compound; symmetry; case; theory; remark; result; experiment
Ba2 Ni1 O6 Os1; P-3m1; -; PBE+U; -; formation energy from the elements -2.23 eV atom⁻¹; -
Al1 Ga1 In2 O6; P-6m2; +1.5% uniaxial deformation along [0001]; DFT (PBEsol); -; "ΔE vs. the undeformed cell 1.545 meV/atom; uniaxial stress σ (positive in tension) 3.182 GPa"; -
Cl3 O1 Sb1; P42/mnm; at 1.5 gigapascals; r2SCAN+rVV10; -; harmonic mean of the directional hole effective masses 2.149 mₑ; -
S2 Se4 Sn3; P-3m1; P-3m1 configuration, 17% heteroatomic pairs; PBE+rVV10L; doubtful: it includes the strain energy of another functional's geometry; E − E(P3m1 ordering) -1.980 meV/atom; -
In2GaAs3; I-4m2; +2.4% biaxial strain in the (001) plane; PBE+D4; -; "ΔE vs. the undeformed cell 7.111 meV/atom; average in-plane normal stress (+ tensile, − compressive) 1.719 GPa"; -
O4 V1 W1; I-4m2; -; PET-MAD-S 1.6 (machine-learned potential); -; V/N 10.3 Å³ per atom; -
Ge1 Pt6 Si2; P31m; -; DFT (PBEsol); doubtful: the cell's symmetry or starting geometry may have kept it from a lower structure; "c lattice constant 3.492 Å; density ρ 16.37 g/cc; mean nearest-neighbor separation 2.428 Å; shortest center-to-vertex distance in the Si coordination polyhedron 2.358 Å; distance from silicon to the furthest atom in its first coordination sphere 2.358 Å"; -
Al1 Cu1; R-3m; -; MACE-MPA-0 (machine-learned potential); -; V/N 13.7 Å³ per atom; Al1 Cu1 (C2/m): volume 14.03 Å³/atom (diffraction)
Ag1 O3 Ta1; Pm-3m; -; DFT (PBEsol); -; harmonic mean of the directional hole effective masses 1.598 mₑ; -
Ga3 In1 S2 Se2; P3m1; -1.5% uniaxial deformation along [1-100]; PBE0@PBE; -; theoretical electronic band gap 2.52 eV; -
Hg1 Mn1 O4 Pb2; P4/mmm; at 7.5 gigapascals; DFT (PBE); -; total magnetic moment per atom 0.00 μB/atom; -
Sc2AlN3; P-3m1; -; HSE06 hybrid DFT; -; theoretical lowest direct bandgap 3.082 eV; -
ZnO; F-43m; -; r2SCAN meta-GGA; doubtful: it includes the strain energy of another functional's geometry; formation energy from the elements -1.64 eV atom⁻¹; ZnO (P63mc): formation enthalpy -83.17 kcal/mol (powder, 298 K, inactive, BET 0.5 m2/g)
B2 RuAl; -; (111) biaxial strain, ε = +1%; DFT (PBEsol); -; softest optical mode frequency at q = 0 (negative if unstable) 306.4 1/cm; -
Na1 O1 Tl1; P63mc; -; DFT (PBEsol); -; theoretical lowest direct bandgap 1.557 eV; -
Ag1 Co2 Pd1; P-6m2; +0.8% uniaxial deformation along [1-100]; DFT (PBE); -; "average DOS within approximately ±0.4 eV of the Fermi level 1.123 states/eV per atom; degree of spin polarisation around EF -73.34 %; largest atomic spin magnetic moment 1.941 μ_B; ΔE vs. the undeformed cell 0.493 meV/atom; uniaxial stress σ (positive in tension) 1.418 GPa"; -